Compound & Space group & measured & Theory & Atomic volume [Å3/atom] \\
\hline
MgCdZnO$_{3}$ & Cm & - & DFT (LDA) & 13 \\
FeCo$_{3}$PtNi$_{3}$ & P$\bar{4}$m2 & - & DFT-PBEsol & 11 \\
In4TeSeS2 & Cm & - & PBE+D3(BJ) & 30 \\
Hf$_{2}$Zr$_{2}$NbC$_{3}$N$_{2}$ & Imm2 & - & DFT-PBEsol & 12 \\
HfSi$_{2}$N$_{4}$ & Cc & - & SevenNet-l3i5 (machine-learned potential) & 11 \\
ordered Ga$_{0.5}$Al$_{0.5}$As$_{0.25}$P$_{0.75}$ & Fmm2 & - & PET-OMat-S (machine-learned potential) & 22 \\
bcc tin & Im$\bar{3}$m & Sn (I41/amd): volume = 27.06 Å³/atom (298 K, diffraction) & DFT-PBE & 27 \\
B$_{2}$SbAs & P$\bar{4}$m2 & - & SevenNet-l3i5 (machine-learned potential) & 16 \\
TiNbC$_{2}$ & R$\bar{3}$m & - & DFT-PBEsol & 10 \\
ordered MnSb$_{0.5}$As$_{0.5}$ & P$\bar{6}$m2 & - & PET-OMat-S (machine-learned potential) & 18 \\
ordered Al$_{0.25}$In$_{0.75}$N & P3m1 & - & RPBE & 15 \\
Ba$_{2}$Ag$_{2}$CS & P$\bar{6}$m2 & - & PET-OMAD-S (machine-learned potential) & 23 \\
alpha-WB & I41/amd & volume = 10.27 Å³/atom (diffraction) & DFT-r2SCAN & 10 \\
ordered Al$_{0.5}$In$_{0.3}$Ga$_{0.2}$As & Pm & - & LAK & 25 \\
zirconium diselenide & P2$_{1}$/c & - & DFT-r2SCAN & 24 \\
LaCu$_{2}$Ge$_{2}$ & I4/mmm & - & DFT-PBEsol & 18 \\
Cs2AgAuI3Cl3 & Fmm2 & - & DFT-PBE & 40 \\
In$_{3}$AlGa$_{2}$P$_{2}$As$_{4}$ & C222 & - & DFT-PBE & 25 \\
ordered TaMoAs$_{0.5}$P$_{1.5}$ & Cm & - & DFT-PBEsol & 15 \\
ordered NiGa$_{0.5}$Al$_{0.5}$ & Fm$\bar{3}$m & - & PET-MAD-S 1.6 (machine-learned potential) & 12 \\
CsRb$_{3}$Au$_{7}$Sn$_{2}$ & R3m & - & DFT-r2SCAN & 31 \\
ordered In$_{0.5}$AlGa$_{0.5}$O$_{3}$ & R3 & - & MACE-MPA-0 (machine-learned potential) & 10 \\
InGaTe$_{5}$ & I$\bar{4}$ & - & DFT (LDA) & 31 \\
scotlandite (lead(II) sulfite) & - & volume = 14.77 Å³/atom (diffraction) & DFT-PBEsol & 14 \\
zincblende boron phosphide & - & volume = 11.77 Å³/atom (diffraction) & PBE+D4 & 11 \\
Ni3S2 & R32 & volume = 13.60 Å³/atom (diffraction) & PET-MAD-S 1.6 (machine-learned potential) & 13 \\
VOTe & Cmmm & - & SevenNet-0 (machine-learned potential) & 18 \\
ordered Mg$_{2}$Si$_{0.75}$Ge$_{0.25}$ & Pm$\bar{3}$m & - & WC & 21 \\
ordered K$_{0.5}$Na$_{0.5}$Ta$_{0.5}$Nb$_{0.5}$O$_{3}$ & Pmmm & - & DFT-PBEsol & 12 \\
CSi2 & Imma & - & PET-OMat-S (machine-learned potential) & 13 \\
CsZnBP$_{2}$O$_{8}$ & P$\bar{1}$ & volume = 14.38 Å³/atom (diffraction) & MACE-MPA-0 (machine-learned potential) & 15 \\
Si$_{7}$C & P3m1 & - & MACE-MPA-0 (machine-learned potential) & 18 \\